Calculated properties

formula; symmetry; case; method; remark; volume per atom [Å^3/atom]; measured
ordered Ge0.4Si0.6; Cm; -; DFT-PBE; -; 21.8; -
Si2CGe; Cm; -1% equibiaxial strain in (010); DFT-PBEsol; -; 14.9; -
ordered In0.25Al0.75P0.5As0.5; R3m; under 1 GPa; PET-MAD-S 1.6 (machine-learned potential); -; 22.7; -
In6GeS; P-6m2; -; DFT (LDA); -; 28.8; -
3R-MoSSe; R3m; -2% equibiaxial strain in (0001); PBE+D3(BJ); -; 17.9; -
In6Ga2Se5S3; Pm; -1.6% biaxial strain in the (001) plane; DFT (LDA); -; 25.8; -
Mn3B2O6; Pnnm; -; PBE+U; -; 10.8; volume 10.35 Å³/atom (diffraction)
GeSb2S4; I-4m2; at 3 GPa; DFT-PBEsol; -; 21.5; -
Sn5Ge11; Pmm2; +0.75% biaxial strain in the (010) plane; GFN1-xTB (tight binding); -; 26.8; -
Zn2SbBr; P3m1; +3% uniaxial strain parallel to [1-100]; PBE+D3(BJ); -; 29.1; -
AlTaO4; Cmc21; +0.75% biaxial strain in the (001) plane; PET-OMat-S (machine-learned potential); -; 12.3; unstrained AlTaO4 (C2/m): volume 11.73 Å³/atom (diffraction)
MgCa3LiB3N6; R-3m; -; BLYP; -; 12.7; -
rocksalt InN; Fm-3m; -; SCAN; -; 12.5; InN (P63mc): volume 15.39 Å³/atom (diffraction)
In4P3As; Cm; -; GFN1-xTB (tight binding); -; 26.9; -
NbBiC2; P6_3mc; -; PET-OMAD-S+D3(BJ) (machine-learned potential); -; 17.3; -
MgTe; Fm-3m; -; DFT-r2SCAN; -; 26.3; MgTe (P63mc): volume 33.00 Å³/atom (diffraction)
ReMo2TaS8; P3m1; -; PBE+D3(BJ); -; 17.5; -
Ta3NbC4; C2/m; +3% biaxial strain in the (001) plane; DFT (LDA); -; 11.2; -
TiSi; Cmmm; -0.8% equibiaxial strain in (010); DFT-PBEsol; -; 14.0; -
Cd2Be; Amm2; -; DFT (LDA); -; 17.2; -
Ni5Cu3; I4/mmm; -; DFT-PBE; -; 11.2; -
B2NP; P-6m2; -; GFN1-xTB (tight binding); doubtful: it relaxed to a cell whose proportions differ from the given one's by over 8%; 11.7; -
CsCl-type PdMn; -; -; DFT-r2SCAN; not the ground state; 15.0; volume 15.63 Å³/atom (diffraction)
Ag3Pd3Sn2; P-6m2; -; MACE-MPA-0 (machine-learned potential); -; 17.8; -